Computed values

Q: What does mBEEF give for WMoSe6 [P3m1] (remark: doubtful: it includes the strain energy of another functional's geometry)?
A: The ΔE_f is 0.25 eV per atom.

Task: estimate the r²SCAN+D3(BJ) result for trigonal S7Se3Sn4Ta [P3m1].
Answer: volume 23.1 Å³/atom

Task: estimate the PET-OMat-S (machine-learned potential) result for CoAl5 [P4/mmm].
Answer: ΔE_f -0.19 eV per atom

Task: estimate the r²SCAN result for orthorhombic CuPt [Pmma].
Answer: volume 13.5 Å³/atom

Q: What does optB86b-vdW give for cubic InPd [Pm-3m]?
A: The volume is 17.6 Å³/atom.

Q: What does r²SCAN give for Sc3Sb2Te [C2/m] (C2/m order)?
A: The volume is 25.6 Å³/atom.

Task: estimate the LDA result for orthorhombic Ag3Ga2Ni3 [Pmmm] (on the lattice of Ni3Cu3Ga2).
Answer: density of states N(E) averaged over approximately E_F ± 0.2 eV 0.385 states/eV per atom

As measured, unstrained PbS (Fm-3m) has a highest zone-centre phonon of 65.04 cm⁻¹ (300 K, zone-centre TO phonon).
Task: estimate the PBEsol result for galena (lead monosulfide) (-0.5% biaxial strain in the (110) plane) (remark: without LO-TO splitting).
Answer: top zone-centre optical mode 81 cm⁻¹

Q: What does TPSS give for orthorhombic GeO4Sn [Cmmm] (-2.4% biaxial strain in the (100) plane)?
A: The conduction-band effective mass is 0.21 m_0.

Experimentally, Bi2GeO5 (orthorhombic, Cmc21) has an optical gap of 3.35 eV (powder, nanostructure, from absorption edge near 370 nm, nanosheet microflowers, UV-vis diffuse reflectance).
Q: What does HSE06 give for orthorhombic Bi2GeO5 [Cmc21] (+1% biaxial strain in the (100) plane)?
A: The calculated direct gap E_g,dir is 3.760 eV.

Q: What does r²SCAN+rVV10 give for tetragonal CCr2La2Si2 [I4/mmm] (at 6 GPa)?
A: The volume is 16.8 Å³/atom.

Task: estimate the HSE06 result for monoclinic BrPdS [C2/m] (+1.5% biaxial strain in the (001) plane).
Answer: calculated direct gap E_g,dir 1.814 eV